Compound  Space group  System  observed  Functional  Remark  Result
CoNi2  P-3m1  (0001) surface, 18.0 Å film  -  DFT (LDA)  doubtful: it includes the strain energy of another functional's geometry  surface energy 2.44 J/m²
TaNbB2  Amm2  (010) surface, 6.5 Å film  -  DFT-PBEsol  -  work function 4.24 eV
Tl3InGa2C3  P-62m  -  -  DFT-PBEsol  -  volume 18.8 Å³ per atom
cubic scandium nitride  -  -  volume 11.39 Å³/atom (diffraction)  PET-MAD-S 1.6 (machine-learned potential)  -  volume 11.2 Å³ per atom
A15 Mo3Al  -  -  a = 4.95 Å (A15)  DFT-PBEsol  -  lattice constant a 4.923 Å
Zr2Pt3S2Se8  P-3m1  -  -  PBE+D3(BJ)  -  density of states within about 0.4 eV of the Fermi level 0.193 states/eV per atom
HfZr3Se8  P-3m1  free-standing 2D crystal, 2 layers thick  -  PBE+D3(BJ)  -  mean electron mass 0.33 electron masses
niobium diselenide  P63/mmc  -  -  DFT (LDA)  -  density of states within about 0.2 eV of the Fermi level 0.926 states/eV per atom
CdZn5Se5Te  Cm  neutral Se self-interstitial, vs. pure elements, 36 atoms/cell  -  DFT-PBEsol  -  defect formation energy 1.73 eV
MnFeGe2  P21  -  -  SevenNet-l3i5 (machine-learned potential)  -  volume 13.0 Å³ per atom
ThRu2  I41/amd  Co substituting for Ru, +1% (001) epitaxial strain, dopant fraction 1/16  -  MACE-MPA-0 (machine-learned potential)  -  substitution energy 0.01 eV
Hf2Ta3C5  I4/mmm  (110) surface plane, 4.5 Å slab  -  DFT-PBE  -  surface energy 1.79 J/m²
cubic Ag2O  Pn-3m  -  volume 17.98 Å³/atom (diffraction)  PET-MAD-S 1.6 (machine-learned potential)  -  volume 18.0 Å³ per atom
HfNb2Zr3C3N3  P31m  -  -  DFT-r2SCAN  -  density of states within about 0.4 eV of the Fermi level 0.222 states/eV per atom
Mo2C  Pbcn  (010) surface, 12.1 Å film  bulk Mo2C (Pbcn): band gap 0 eV (a metal, no gap)  BLYP  -  calculated band gap 0.00 eV
zirconium molybdate  -  Nb substituting for Mo in a sheet, Nb doping level: 25%  -  DFT-PBEsol  doubtful  ionization potential 8.47 eV